With mBEEF, we obtain for Os_Fe in FePd5Sb (P4/mmm, #123) (substitution level 1/4) (remark: doubtful) a net spin moment of the cell of 1.503 μB.

Calculations on a neutral Co-on-V antisite in V2Co2Au (P4/mbm) (30-atom cell, from the pure elements) with MACE-MPA-0 (machine-learned potential) yield a formation energy of 0.72 eV.

Calculations on the (10-11) surface of Ta7Cr6 (R-3m, #166) (12.6 Å thick) with r2SCAN+rVV10 yield a work function of 4.24 eV.

Calculations on CuGa2Te4 (P-42m, #111) with PBEsol yield a density of states within about 0.4 eV of the Fermi level of 0.456 states/eV per atom.

With HSE06, we obtain for the (101) surface of Hf2Ge (I4/mcm, #140) (4.1 Å thick) a calculated band gap of 0.00 eV. As measured, bulk Hf2Ge (I4/mcm) has a band gap of 0 eV (metallic, no gap).

With r²SCAN, we obtain for Co5Ni2 (C2/m, #12) a net magnetic moment of 1.51 μB/atom.

With SevenNet-l3i5 (machine-learned potential), we obtain for SrZn2AlSi (C2) a volume of 20.0 Å³/atom.

With r2SCAN+D3(BJ)-ATM, we obtain for ZrTi5Ga2C2 (Amm2) a density of states within about 0.4 eV of the Fermi level of 0.623 states/eV per atom and an energy of mixing from Ti3GaC and Zr3GaC in the Cmcm structure of 15.27 meV/atom.

With GAM, we obtain for the (110) surface of Y5Ir4Ni (P4/mmm, #123) (7.1 Å thick) a density of states within about 0.2 eV of the Fermi level of 0.642 states/eV per atom.

Calculations on the (001) surface of padmaite (PdBiSe) (6.4 Å thick) with r²SCAN yield an electron affinity of 4.32 eV.

With PBEsol, we obtain for NbSb13Te21 (R3, #146) a largest spin moment on one atom of 1.668 μB.

Calculations on Bi substituting for Se in MgSe (P42/mnm) (1 in 16) with HSE06 yield a calculated widest gap near the Fermi level of 1.280 eV, a calculated gap between filled and empty levels of 1.280 eV, a net spin moment of the cell of 1 μB and a largest spin moment on one atom of 0.338 μB. When undoped MgSe (zinc blende, F-43m) is measured, the band gap is 4.05 eV (300 K).

Calculations on a (100) film of Ni2AgSn (about 9 Å thick ({0001} on the underlying hexagonal axes), with Bi for the outermost Sn) with HSE06 yield a work function of 4.32 eV.

With r²SCAN, we obtain for the (001) surface of NiAl3 (Pnma) (9.6 Å film) a work function of 4.07 eV.

With r²SCAN, we obtain for v_N^{×} (next to 3 Ga and 1 In) in ordered In0.5Ga0.5N (R3m, #160) (supercell of 28 atoms) a mean outward shift of the defect site's first shell of neighbours of 0.053 Å and a largest shift of a host atom of 0.338 Å.

With PET-OMat-S+D3(BJ) (machine-learned potential), we obtain for As_Ga in chalcopyrite copper gallium diselenide (I-42d, #122) (substitution level 1/8) a substitution energy of 2.12 eV.